Calculated properties

Zr4S2Se5Te (P3m1), -0.5% biaxial strain in the (0001) plane by rev-vdW-DF2 → volume 24.8 Å³/atom
Zn2Hg3Te5 (Cm) by GGA-PBEsol → volume 31.7 Å³/atom
NiPt2Pd3Fe2 (Pmm2) by r2SCAN meta-GGA → volume 13.9 Å³/atom
C10H18Br2N4S2Sn (P-1) by r2SCAN+D3(BJ) → volume 11.1 Å³/atom; vs experiment: volume 11.75 Å³/atom (293 K, diffraction)
Pb4Pt3RhLa2 (P-4m2) by PET-OMAD-S (machine-learned potential) → volume 23.6 Å³/atom
ReCuPb2O6 (Fm-3m) by GGA-PBEsol → volume 12.6 Å³/atom
Pb2SrSe3 (Immm) by DFT-LDA → volume 28.0 Å³/atom
KCN (Cc), external pressure of 0.5 GPa by GGA-PBEsol → volume 21.6 Å³/atom
ThSi2-type YSi2 (I41/amd), +1.2% biaxial strain in the (001) plane by r2SCAN-L → volume 19.2 Å³/atom; vs experiment: unstrained YSi2 (P6/mmm): volume 17.53 Å³/atom (diffraction)
CuH2OCl (Pmma) by GGA-PBEsol → volume 11.1 Å³/atom
NiTiSi2 (Cmcm) by r2SCAN+rVV10 → volume 13.4 Å³/atom
C13H6F3I2N (P2_12_12_1), external pressure of 2 GPa by HSE06+D3 → volume 12.2 Å³/atom; vs experiment: C13H6F3I2N (P212121) at ambient pressure: volume 13.91 Å³/atom (120 K, diffraction)